First-principles data

compound; space group; case; measured; theory; result
HfCo3B2; P6/mmm; compare: mixture; volume = 10.27 Å³/atom (diffraction); RPBE; "volume V from the Hammer–Hansen–Nørskov functional (RPBE) 10.45 Å³/atom; energy of formation E_f at the RPBE level -0.543 eV/atom"
Co4Ga3Ge; R3; -; -; r²SCAN; net spin moment 0.40 μB per atom
K4CuOF4; P4/nmm; -; -; r²SCAN; average volume per atom 17.2 Å³/atom
NaTiCl4; P21/c; -; -; r²SCAN+rVV10; ΔHf -2.02 eV/atom
LiTl2Br6; P-1; -; -; r²SCAN+rVV10; average volume per atom 29.9 Å³/atom
Be2Os(CN)6; P-31m; -; -; r²SCAN; theoretical VBM–CBM gap 3.31 eV
chalcopyrite zinc silicon diphosphide; -; -; -; HSE; average volume per atom 19.1 Å³/atom
Zr3Ni2AuAl3; P-62m; -; -; r²SCAN; "density 7.34 g/cm^3; formation energy with respect to competing phases 41 meV per atom; E_coh per atom 5.15 eV/atom; total density of states (TDOS) at EF 0.48 per eV per atom"
KVO2; Pbca; -; -; r²SCAN+U; average volume per atom 15.9 Å³/atom
KInIBr; P4/mmm; -; -; GGA-PBE; net spin moment 0.00 μB per atom
Cs5Te2Cl; Cmcm; -; -; GGA-PBE; "density 2.65 g/cm^3; formation energy with respect to competing phases 96 meV per atom; E_coh per atom 2.42 eV/atom"
LiLuP2Se6; P-31c; -; -; HSE; theoretical Eg^dir 2.80 eV